DFT results

r2SCAN run on L12 Au₃Ni finished: largest atomic moment = 0.46 μB, magnetisation = 0.00 T, size of the spin polarisation at Fermi level = 0.00 %, lead of parallel spins over the best other order = -7 meV per magnetic atom
HSE06 run on NiNb2O6 in P42/mnm finished: largest atomic moment = 1.72 μB, magnetisation = 0.00 T, lead of parallel spins over the best other order = -3.6 meV per magnetic atom
HSE06 run on Mg₂Mn₃O₈ in P4₃32 (remark: the magnetic order is undecided) finished: largest atomic moment = 2.52 μB, magnetisation = 0.25 T, lead of parallel spins over the best other order = 0.0 meV per magnetic atom
r2SCAN+rVV10 run on CuNiTe₂Zr in P3m1 (remark: the magnetic order is undecided) finished: largest atomic moment = 0.16 μB, magnetisation = 0.00 T, size of the spin polarisation at Fermi level = 0.00 %, lead of parallel spins over the best other order = -1 meV per magnetic atom
r2SCAN run on Fe₇GeS₃₂Sc₁₅Tl in Cm finished: largest atomic moment = 3.35 μB, magnetisation = 0.04 T, lead of parallel spins over the best other order = -15 meV per magnetic atom
r2SCAN+rVV10 run on KTi6Nb3Pb3Sn2 in I4mm (remark: the magnetic order is undecided) finished: largest atomic moment = 1.07 μB, magnetisation = 0.05 T, size of the spin polarisation at Fermi level = 20 %, lead of parallel spins over the best other order = -1 meV per magnetic atom
r2SCAN+rVV10 run on Fe₂Rb₂Te₄Zn in Ibam finished: largest atomic moment = 3.34 μB, magnetisation = 0.00 T, lead of parallel spins over the best other order = -40.2 meV per magnetic atom
r2SCAN run on N₃OV₃ in I4̄ finished: largest atomic moment = 0.81 μB, magnetisation = 0.00 T, size of the spin polarisation at Fermi level = 0.00 %
r2SCAN run on S₄₀Ta₅V₁₆ in Pm finished: largest atomic moment = 1.75 μB, magnetisation = 0.00 T, lead of parallel spins over the best other order = -9 meV per magnetic atom
r2SCAN run on AlB₂Fe₂ in Pbam finished: largest atomic moment = 1.59 μB, magnetisation = 0.78 T, size of the spin polarisation at Fermi level = 84 %, lead of parallel spins over the best other order = 14 meV per magnetic atom; vs experiment: AlB2Fe2 (orthorhombic AlB2Fe2 type, Cmmm): ordered moment 1.4 μB (for Fe, neutron powder diffraction); FeAl0.5B (alloy, Cmmm): saturation moment per atom 0.488 μB (5 K, SQUID saturation magnetization)
r2SCAN run on AlBr₆NiTl in P1̄ (remark: the magnetic order is undecided) finished: largest atomic moment = 1.57 μB, magnetisation = 0.08 T, lead of parallel spins over the best other order = -2 meV per magnetic atom
r2SCANh run on double perovskite CuLa₂O₆Rh finished: largest atomic moment = 0.93 μB, magnetisation = 0.19 T, lead of parallel spins over the best other order = 24 meV per magnetic atom
r2SCAN run on B₂Cr in Pmmn finished: largest atomic moment = 0.75 μB, magnetisation = 0.00 T, size of the spin polarisation at Fermi level = 0.00 %, lead of parallel spins over the best other order = -11 meV per magnetic atom; vs experiment: B2Cr (hexagonal C32 (AlB2-type), P6/mmm): ordered moment 0.5 μB (single crystal, for Cr, neutron scattering)
r2SCAN+U run on As₂CaCoO₇ in P2₁/c finished: largest atomic moment = 2.58 μB, magnetisation = 0.00 T, lead of parallel spins over the best other order = -3 meV per magnetic atom
r2SCAN run on Ca₁₅O₃₂Pd in I4/mmm finished: largest atomic moment = 1.04 μB, magnetisation = 0.00 T, lead of parallel spins over the best other order = -1 meV per magnetic atom
r2SCAN run on CoFe₂Si₃ in Cmmm finished: largest atomic moment = 0.81 μB, magnetisation = 0.00 T, size of the spin polarisation at Fermi level = 0.00 %, lead of parallel spins over the best other order = -7 meV per magnetic atom
HSE06 run on Mn2TiO5 in Cmc21 finished: largest atomic moment = 3.23 μB, lead of parallel spins over the best other order = -19 meV per magnetic atom
r2SCAN run on AlCo₂Pr₂ in C2/c (remark: 4f moments left out) finished: largest atomic moment = 1.25 μB, magnetisation = 0.00 T, size of the spin polarisation at Fermi level = 0.00 %, lead of parallel spins over the best other order = -24 meV per magnetic atom
r2SCAN+rVV10 run on Hf₂KSe₄ in Cmcm finished: largest atomic moment = 0.12 μB, magnetisation = 0.03 T, size of the spin polarisation at Fermi level = 57 %
r2SCAN run on ordered Mn₂Ga₀.₅Al₀.₅C in P6̄m2 finished: largest atomic moment = 2.41 μB, magnetisation = 0.00 T, size of the spin polarisation at Fermi level = 0.00 %, lead of parallel spins over the best other order = -26 meV per magnetic atom
r2SCAN run on CoKO in I4/mmm finished: largest atomic moment = 1.76 μB, magnetisation = 0.40 T, lead of parallel spins over the best other order = 3 meV per magnetic atom
r2SCAN run on 6H-Ba₃DyO₉Ru₂ (remark: 4f moments left out) finished: largest atomic moment = 1.36 μB, magnetisation = 0.00 T, lead of parallel spins over the best other order = -19 meV per magnetic atom
HSE06 run on Cu8PdO9 in C2/c finished: largest atomic moment = 0.71 μB, magnetisation = 0.00 T, lead of parallel spins over the best other order = -16 meV per magnetic atom
r2SCAN+U run on FeCrO3 in R3c finished: largest atomic moment = 3.89 μB, magnetisation = 0.00 T, lead of parallel spins over the best other order = -140 meV per magnetic atom